With PBEsol, we obtain for trigonal ordered Sr$_{0.25}$Ba$_{0.75}$Au in P3m1, trigonal a volume of 38.1 Å³ per atom. With r2SCAN, we obtain for MgCd4Zn3S8 in P3m1 (-1.6% uniaxial strain along [0001]) a mean transverse strain of 0.514 %. With HSE06, we obtain for tetragonal BeMgO$_{2}$ in I$\bar{4}$2d, tetragonal an elastic constant C33 of 170.3 GPa, an elastic constant C44 of 135.3 GPa, a Poisson's ratio (Hill average) of 0.301, a longitudinal speed of sound in a polycrystal of 9.468 km/s, a transverse speed of sound in a polycrystal of 5.055 km/s and an elastic Debye temperature of 808.1 K. Calculations on Lu4SiGeS2 in Cmmm with PET-MAD-S 1.6 (machine-learned potential) yield a bulk modulus of 87 GPa. When unstrained Si3N4 (amorphous) is measured, the refractive index is 2.05. Calculations on gamma-Si3N4 in Fd-3m (+3% biaxial strain in the (111) plane) with PBEsol yield an onset of strong absorption (10 per μm) of 5.273 eV, a reflectance at 589 nm of 17.39 %, a refractive index at 589 nm of 2.431, an extinction coefficient at 589 nm of 0.000, a refractive index at 193 nm of 3.248 and an extinction coefficient at 193 nm of 0.612. Calculations on orthorhombic Ni$_{5}$Al$_{6}$ in Immm, orthorhombic with MACE-MPA-0 (machine-learned potential) yield a volume of 12.8 Å³ per atom. Calculations on rhombohedral KHfS$_{2}$ in R$\bar{3}$m, rhombohedral with PBEsol yield an energy of formation of -1.54 eV per atom. Calculations on trigonal HfGeSi$_{2}$O$_{8}$ in P3, trigonal (+1.6% biaxial (0001) strain at constant perpendicular cell length) with PET-OMAD-S (machine-learned potential) yield an energy relative to the unstrained cell of 1.417 meV/atom and a mean in-plane stress, positive in tension of 0.752 GPa. Calculations on LaNa3Te3 in R-3 with vdW-DF-C09 (remark: doubtful: it includes the strain energy of another functional's geometry) yield an energy of formation of -1.13 eV per atom. With PET-OMat-S+D3(BJ) (machine-learned potential), we obtain for monoclinic AlBiO$_{3}$ in C2/m, monoclinic (+2% biaxial (001) strain at constant perpendicular cell length) an energy relative to the unstrained cell of 8.109 meV/atom and a mean in-plane stress, positive in tension of 4.968 GPa. With PBEsol+D3(BJ), we obtain for orthorhombic Zn$_{5}$CdGeO$_{8}$ in Immm, orthorhombic a mean electron mass of 0.21 electron masses. Calculations on monoclinic CuHgAlTe$_{3}$ in Cm, monoclinic with r2SCAN yield a density of 6.248 g/cm³, a mean distance to the nearest neighbour of 2.621 Å, a lattice constant a of 14.53 Å, a lattice constant b of 4.368 Å, a lattice constant c of 6.250 Å and a β of the conventional cell of 115.4 °. With r2SCAN, we obtain for orthorhombic TiNbAl$_{6}$ in Cmmm, orthorhombic an energy of formation of -0.46 eV per atom. Calculations on orthorhombic BaIr$_{2}$Ga$_{5}$ in Immm, orthorhombic (lattice parameters set to BaNi$_{2}$Ga$_{5}$ values) with r2SCAN yield a bulk modulus of 105 GPa. Calculations on orthorhombic In$_{2}$CuMnS$_{4}$ in Amm2, orthorhombic with MACE-MPA-0 (machine-learned potential) yield a shear modulus (Hill average) of 14.20 GPa, a Young's modulus (Hill average) of 38.99 GPa, a Poisson's ratio (Hill average) of 0.373, a longitudinal speed of sound in a polycrystal of 4.053 km/s, a transverse speed of sound in a polycrystal of 1.823 km/s and an elastic Debye temperature of 214.8 K. Experimentally, Ga2O3 (β, C2/m) has an electronic permittivity of 3.6 and a refractive index of 1.95 (at 800 nm, approximate, anisotropy very small). Calculations on orthorhombic Ga$_{2}$O$_{3}$ in Pbca, orthorhombic with r2SCAN yield a lowest optical phonon at the zone centre (negative if imaginary) of 90.43 cm⁻¹, a mean electronic relative permittivity of 4.110 and a long-wavelength refractive index (mean over directions) of 2.027. Experimentally, unstrained CaAs (P-62m) has a = 7.858, c = 5.921 Å (diffraction). With r2SCAN, we obtain for hexagonal CaAs in P$\bar{6}$2m, hexagonal (ε_[0001] = +0.5%, uniaxial) a lattice constant a of 7.864 Å, a lattice constant c of 5.956 Å, a density of 3.592 g/cm³, a mean distance to the nearest neighbour of 2.775 Å, a shortest distance from As to its first shell of neighbours of 2.502 Å and a longest distance from As to its first shell of neighbours of 2.561 Å. With r2SCAN, we obtain for rhombohedral V$_{7}$Cr$_{6}$ in R$\bar{3}$m, rhombohedral a volume of 12.7 Å³ per atom. With r2SCAN, we obtain for ScInSi2O7 in Imma a longest distance from Si to its first shell of neighbours of 1.810 Å. Calculations on Mn16SnGe in C2/m with r2SCAN yield a mean distance from the Sn site to its 12 nearest neighbours of 2.659 Å. Calculations on trigonal Cs$_{2}$LiMnI$_{6}$ in P$\bar{3}$m1, trigonal with r2SCAN yield an energy of formation of -1.40 eV per atom. With r2SCAN+rVV10, we obtain for trigonal Sn$_{2}$ZrSSe$_{5}$ in P3m1, trigonal a mean electron mass of 0.44 electron masses. With PBEsol, we obtain for monoclinic ordered K$_{1.5}$Rb$_{1.5}$H$_{2}$Cl in C2, monoclinic (remark: doubtful) a hole mass (harmonic mean over directions) of 2.343 m_e. Calculations on orthorhombic HfNi$_{5}$ in Cmmm, orthorhombic with r2SCAN yield a density of 10.98 g/cm³, a mean distance to the nearest neighbour of 2.490 Å, a lattice constant a of 3.646 Å, a lattice constant b of 10.71 Å, a lattice constant c of 3.654 Å and a mean distance from the Ni site to its 12 nearest neighbours of 2.556 Å.